rhombohedral KNa$_{2}$Au$_{3}$P$_{2}$ [No. 166] was studied in r²SCAN (remark: without LO-TO splitting), where its top optical phonon equals 358 cm⁻¹.
Within GGA-PBEsol, orthorhombic Pb$_{3}$O$_{4}$ [No. 55] (+0.75% (100) biaxial strain) is found to have a volume of 16.8 Å³ per atom. In the lab, unstrained Pb3O4 (P42/mbc) shows a volume of 18.20 Å³/atom (293 K, diffraction).
Within GGA-PBEsol, Sc2O2Se [P-3m1] is found to have an elastic Debye temperature of 545.7 K.
antiperovskite Ca3SnO [Pm-3m] (+1.5% biaxial strain in the (110) plane) was studied in optPBE-vdW (remark: without LO-TO splitting), where its top optical phonon equals 286 cm⁻¹.
Within r²SCAN, rhombohedral VNb$_{2}$C$_{2}$ [No. 166] is found to have a resistivity from phonons at 300 K (in the basal plane) of 19.23 μΩ cm, a resistivity from phonons at 300 K (along c) of 15.63 μΩ cm, an electron-phonon coupling constant λ of 0.384 and an electrons' mean free path at 300 K of 7.632 nm.
Within PBEsol+DMFT, MnCr2Se4 [P-1] (-3% biaxial strain in the (001) plane, other dimensions held) is found to have a largest lasting moment of a d shell in the paramagnet of 4.437 μB and a largest instantaneous moment of a d shell of 4.507 μB.
Within HSE, PbHg2TeSSe [#4] is found to have a computed smallest direct gap of 1.984 eV.
Within r²SCAN, YTi3 [P63/mmc] is found to have a resistivity from phonons at 300 K (in the basal plane) of 60.84 μΩ cm, a resistivity from phonons at 300 K (along c) of 85.47 μΩ cm, an electron-phonon coupling constant λ of 0.539 and an electrons' mean free path at 300 K of 2.958 nm.
trigonal Al$_{6}$PAs$_{2}$Sb$_{3}$ [No. 156] was studied in GGA-PBEsol, where its lowest optical phonon at the zone centre (negative if imaginary) equals 33.84 cm⁻¹, its mean lattice thermal conductivity at 300 K equals 18.36 W/(m K), its lattice thermal conductivity across the c axis at 300 K equals 22.06 W/(m K) and its mean lattice thermal conductivity at 300 K with a single isotope of each element equals 18.53 W/(m K).
cubic Ti$_{2}$NbCu [No. 225] was studied in r2SCAN+SOC, where its volume equals 15.5 Å³ per atom.
triclinic Li$_{4}$Si$_{2}$SeS$_{5}$ [No. 1] was studied in HSE, where its density equals 2.227 g/cm³, its mean distance to the nearest neighbour equals 2.214 Å, its lattice constant a equals 6.359 Å, its lattice constant b equals 6.567 Å, its lattice constant c equals 6.796 Å and its mean distance from Se to its 4 nearest neighbours equals 2.503 Å.
Within r²SCAN, rhombohedral CaB$_{2}$SiO$_{6}$ [No. 148] (+1% (11$\bar{2}$0) biaxial strain) is found to have a volume of 9.6 Å³ per atom.